We ran HSE06 on Mn<sub>2</sub>VNb (Cmmm) and found that its theoretical band-gap energy is 0.00 eV.

We ran HSE06 on WZrSe<sub>2</sub>Te<sub>2</sub> (P3m1) and found that its N(E) within ~0.2 eV of E<sub>F</sub> is 0.239 states/eV per atom.

When TaInTlKSe<sub>4</sub> (I222) is calculated with r²SCAN+D3(BJ)-ATM, the lowest zone-centre optic mode frequency (negative when imaginary) is 24.82 cm⁻¹, the average electronic part of the relative permittivity is 6.609 and the orientationally averaged refractive index in the long-wavelength limit is 2.571.

We ran r2SCAN on Ag5Al (P4/mmm) and found that its lowest zone-centre optic mode frequency (negative when imaginary) is 55.15 cm⁻¹.

We ran SevenNet-l3i5 (machine-learned potential) on ZnCuAuAg (Pmmm) and found that its lowest zone-centre optic mode frequency (negative when imaginary) is 61.71 cm⁻¹.

We ran r²SCAN+D3(BJ) on MoNbS<sub>3</sub>Se (P3m1) (-1.5% strain applied along the [11-20] axis) and found that its N(E) within ~0.2 eV of E<sub>F</sub> is 0.470 states/eV per atom, its energy relative to the unstrained structure is 2.415 meV/atom and its uniaxial stress (tension positive) is -2.790 GPa.

When Cd4PbS3Se2 (Imm2) is calculated with PBEsol, the formation energy is -0.53 eV/atom.

When Zn<sub>2</sub>NiSi (I4/mmm) is calculated with PBEsol, the N(E) within ~0.2 eV of E<sub>F</sub> is 0.387 states/eV per atom, the average electron speed at the Fermi level is 7.012 10⁵ m/s, the arithmetic mean of the Voigt and Reuss shear moduli is 38.78 GPa, the Young's modulus (Voigt–Reuss–Hill average) is 106.5 GPa, the C<sub>11</sub> is 204.1 GPa and the C<sub>12</sub> is 126.1 GPa.

When AgLaMg<sub>2</sub> (F-43m) is calculated with LDA, the C<sub>44</sub> is 27.34 GPa, the Hill-averaged Poisson ratio is 0.327, the longitudinal acoustic velocity (polycrystalline average) is 3.991 km/s, the polycrystalline shear wave velocity is 2.025 km/s and the Θ<sub>D</sub> (elastic) is 238.6 K.

When KAsS<sub>2</sub> (P-3m1) is calculated with LDA, the C<sub>13</sub> is 33.20 GPa, the C<sub>33</sub> is 95.41 GPa, the C<sub>44</sub> is 32.43 GPa, the Hill-averaged Poisson ratio is 0.261, the longitudinal acoustic velocity (polycrystalline average) is 5.339 km/s and the polycrystalline shear wave velocity is 3.036 km/s.

When diamond cubic Sn is calculated with AM05+SOC, the cell volume per atom is 35.4 Å^3/atom. Experimentally, Sn (Fd-3m) has a volume of 34.19 Å³/atom (diffraction).

We ran PET-MAD-S 1.6 (machine-learned potential) on Al<sub>4</sub>AsSbBi<sub>2</sub> (P2/m) and found that its lowest zone-centre optic mode frequency (negative when imaginary) is 29.92 cm⁻¹.

When FeGaLa<sub>2</sub>O<sub>6</sub> (R-3) is calculated with LAK (remark: not the ground state), the maximum spin magnetic moment on a single atom is 4.135 μ_B.

We ran PBEsol on ilmenite-type MgGeO<sub>3</sub> (+0.5% strain applied along the [0001] axis) and found that its lowest zone-centre optic mode frequency (negative when imaginary) is 196.2 cm⁻¹, its average lattice thermal conductivity at room temperature is 14.90 W/(m·K), its lattice thermal conductivity perpendicular to the c axis at room temperature is 16.02 W/(m·K), its phonon thermal conductivity along the c-axis at room temperature is 12.65 W/(m·K) and its average κ<sub>L</sub> at room temperature (isotopically pure) is 15.26 W/(m·K).

We ran r²SCAN+D3(BJ) on Y<sub>2</sub>GaScInN<sub>5</sub> (Cm) and found that its cell volume per atom is 15.3 Å^3/atom.

When Ga<sub>4</sub>ZrLu<sub>3</sub>La<sub>2</sub> (C222) is calculated with PET-OMAD-S (machine-learned potential), the formation energy is -0.37 eV/atom.